Within HSE06+D3, CsGeB₃O₇ (Pna2₁, #33) is found to have a cell parameter a of 9.522 Å, a unit-cell parameter b of 9.724 Å and a cell parameter along the c axis of 6.993 Å. In experiments on CsGeB3O7 (Pna21), a = 9.542, b = 9.823, c = 7.009 Å (293 K, diffraction, on the paper's own axes). zinc-blende InAs was studied in PET-MAD, harmonic, on a structure that the potential relaxed and DFT didn't (remark: without LO-TO splitting), where its highest Γ-point phonon frequency equals 207 1/cm. In the lab, it shows a highest zone-centre phonon of 217.4 cm⁻¹ (zincblende, 300 K, polarized micro-Raman). Cs2Hg6S7 (P42nm) was studied in SCAN, where its E_form equals -0.51 eV atom⁻¹. Within r²SCAN+D4, Cr₂Ca₃Si₃O₁₂ (Ia-3d, #230) is found to have a V/N of 10.7 Å3/atom. As measured, it has a volume of 10.79 Å³/atom (diffraction). Within revTPSS, B2 AlNi (Pm-3m, #221) is found to have an elastic constant C33 of 229 GPa, an elastic constant C44 of 133 GPa and an elastic constant C66 of 133 GPa. Experimentally, it has a C44 of 112.1 GPa (single crystal). Within DFT (PBE), TiNiSb (F-43m) is found to have a V/N of 17.6 Å3/atom. When it is measured, the volume is 16.87 Å³/atom (diffraction). CoSb₃ skutterudite was studied in AM05, where its calculated minimum direct energy gap equals 0.27 eV. As measured, it has a band gap of 0.23 eV (skutterudite). 2H-MoSe2 (P63/mmc) was studied in PBE0, where its E_form equals -0.77 eV atom⁻¹. Experimentally, MoSe2 (P63/mmc) has a formation enthalpy of -234.4 kJ/mol (298 K, fluorine combustion calorimetry). tetragonal RhTi was studied in rVV10, where its E_form equals -0.73 eV atom⁻¹. Experiment gives RhTi (phase not stated) a formation enthalpy of -143 kJ/mol, or -0.741 eV/atom (calorimetry at 1400 K, high-temperature mixing calorimetry). Cr₅Ge₃ (I4/mcm, #140) was studied in vdW-DF2, where its V/N equals 14.3 Å3/atom. Within r²SCAN+D4, sulvanite (VCu₃S₄) (remark: without LO-TO splitting) is found to have a highest Γ-point phonon frequency of 452 1/cm. CrBr₃ (R-3, #148) was studied in PBE+D3 (remark: D3 may have made this false; without LO-TO splitting), where its highest Γ-point phonon frequency equals 295 1/cm. When it is measured, the highest zone-centre phonon is 278 cm⁻¹ (rhombohedral BiI3 type, single crystal, Raman spectroscopy). HgBaS₂ (Pmc2₁, #26) was studied in optB86b-vdW, where its cell parameter a equals 4.215 Å, its unit-cell parameter b equals 14.362 Å and its cell parameter along the c axis equals 7.326 Å. As measured, it has a = 4.217, b = 14.409, c = 7.335 Å (296 K, diffraction, on the paper's own axes). omeiite (OsAs₂) (Pnnm, #58) was studied in r²SCAN+D3, where its V/N equals 16.8 Å3/atom. When it is measured, the volume is 16.82 Å³/atom (diffraction). scheelite GdLiF₄ was studied in DFT (PBE), where its polycrystalline shear modulus G equals 30.4 GPa, its E (polycrystalline average) equals 80.3 GPa, its Poisson's ratio of a randomly oriented polycrystal equals 0.320, its elastic constant C11 equals 108 GPa, its elastic constant C12 equals 48.8 GPa and its elastic constant C13 equals 55.8 GPa. Within vdW-DF-cx, calcium ferrite-type In₂SrO₄ is found to have an E_form of -2.11 eV atom⁻¹.